First-principles data

With MS-PBEl, we obtain for TaNi3AlGa in P4mm, No. 99 a volume of 12.5 Å³ per atom.
With HSE, we obtain for PbSnTeSe in Pmm2, No. 25 (-1.5% uniaxial strain along [100], other dimensions held) a mean distance to the nearest neighbour of 2.992 Å, a shortest distance from Te to its first shell of neighbours of 3.056 Å and a longest distance from Te to its first shell of neighbours of 3.264 Å.
With evGW0@r2SCAN, we obtain for C2H3AuClN in P2_1/m, No. 11 a computed smallest direct gap of 6.315 eV.
Calculations on LiZr4In in Cmmm, No. 65 with HSE12s+SOC yield a volume of 22.4 Å³ per atom.
Calculations on C4H4N8 in P2_1/c, No. 14 (at 1.5 GPa) with HSE06+D3 yield a longest distance from H to its first shell of neighbours of 1.076 Å and a change in volume of -8.394 %.
With HSE, we obtain for Ta3Sc2S6 in R32, No. 155 a formation energy of -1.39 eV per atom.
Calculations on S in Cmme, No. 67 with TASK yield a hole mass (harmonic mean over directions) of 0.896 m_e.
Calculations on C6H4N2Se in P2_1/c, No. 14 (at 1.5 GPa) with GW (G0W0 from r2SCAN) yield a computed smallest direct gap of 5.360 eV.
With PBEsol0, we obtain for PbMn2F6 in P-31m, No. 162 (spins ferromagnetic) a computed band gap of 5.10 eV.
With SCAN, we obtain for ZrMnGe in I4/mmm (+2.25% uniaxial strain along [001]) (remark: doubtful) an energy relative to the unstrained cell of 5.390 meV/atom and a uniaxial stress, positive in tension of 4.588 GPa.
With SevenNet-l3i5 (machine-learned potential), we obtain for Ca2Co2Cu in Immm, No. 71 (remark: doubtful: it relaxed to a cell whose proportions differ from the given one's by over 8%) a lowest optical phonon at the zone centre (negative if imaginary) of 75.83 cm⁻¹.
Calculations on NbNi3 in Pmmn, No. 59 with HSE yield a volume of 11.9 Å³ per atom. In experiments on it, the volume is 12.32 Å³/atom (diffraction).